Calculated properties

FeNbO4 (space group C2/m) | DFT-HSE06 (remark: not the ground state) | calculated largest eigenvalue gap in the neighborhood of the Fermi level 2.863 eV | calculated occupied-unoccupied gap 2.863 eV | maximum atom-resolved spin moment 4.144 μ_B; vs observed: FeNbO4 (alloy, Pbcn): band gap = 2.08 eV (photoelectrochemical spectral response)